Q: What does G0W0 and the Wannier-Mott model, for the lowest exciton, which may be dark or indirect give for monoclinic NiP2 (using the r²SCAN-relaxed structure) (remark: with the binding by the Wannier–Mott model)?
A: The calculated optical gap is 0.60 eV.
When it is measured, the band gap is 0.73 eV (optical absorption edge at room temperature).

Q: What does G0W0 and the Wannier-Mott model, for the lowest exciton, which may be dark or indirect give for stephanite (Ag5SbS4) (using the r²SCAN-relaxed structure) (remark: with the binding by the Wannier–Mott model)?
A: The calculated optical gap is 1.57 eV.
In experiments on it, the band gap is 1.6 eV (stephanite).